Calculated properties

| Formula | Symmetry | Case | Theory | Remark | Result | measured |
|---|---|---|---|---|---|---|
| ZrPtPb | F-43m | - | GGA-PBEsol | - | wavenumber of the lowest-lying optical phonon at the Brillouin zone centre (negative if imaginary) 142.7 cm⁻¹; relative permittivity εr (electronic contribution, averaged over directions) 19.70; κl,avg (300 K) 11.12 W m-1 K-1; orientation-averaged phonon thermal conductivity at 300 K for isotopically pure material 11.27 W m-1 K-1; n∞ (orientational average) 4.438; birefringence (ne − no) 0.000 | - |
| NbW | Fd-3m | -2% uniaxial strain along [001] | HSE | - | wavenumber of the lowest-lying optical phonon at the Brillouin zone centre (negative if imaginary) 175.1 cm⁻¹ | - |
| B2LaRhRu2 | Cmmm, orthorhombic | - | PET-OMat-S (machine-learned potential) | without LO-TO splitting | highest optical phonon frequency at Γ 578 cm⁻¹ | - |
| AuGeAs | R3m | - | r²SCAN | without LO-TO splitting | highest optical phonon frequency at Γ 327 cm⁻¹ | - |
| Cd2HgZnSe4 | Cm | -0.8% biaxial strain in the (001) plane | GGA-PBEsol | - | strain energy 0.684 meV atom⁻¹; mean in-plane stress σ∥ (positive = tensile) -0.514 GPa | - |
| Co2SiGe2 | P-3m1 | - | SCAN+rVV10 | - | formation energy from the elements -0.21 eV/atom | - |
| Hf2O8Sr2Zr | C2/m, monoclinic | - | mBJ | doubtful | hole effective mass (harmonic mean over directions) 3.056 m₀ | - |
| Bi2O7Si2 | C2/m, monoclinic | - | SevenNet-l3i5 (machine-learned potential) | - | volume per atom 14.4 Å³/atom | - |
| Cl4CrRb2 | I4/mmm, tetragonal | - | HISS | without LO-TO splitting | highest optical phonon frequency at Γ 290 cm⁻¹ | - |
| Ni2RuY3 | P4/mmm, tetragonal | - | MACE-MPA-0 (machine-learned potential) | - | elastic constant C44 31.96 GPa; Poisson's ratio from the Hill-averaged bulk and shear moduli 0.312; vL (polycrystal) 4.484 km s⁻¹; transverse elastic wave velocity in the polycrystal 2.345 km s⁻¹; ΘD (elastic) 289.0 K | - |
| anatase-type O2Sn | I41/amd, tetragonal | - | evGW@r²SCAN | - | computed minimum direct energy gap 4.931 eV | O2Sn (P42/mnm): band gap = 3.3 eV (powder, diffuse-reflectance absorption edge) |
| AuCu6Si | P-6m2 | - | GGA-PBEsol | without LO-TO splitting | highest optical phonon frequency at Γ 253 cm⁻¹ | - |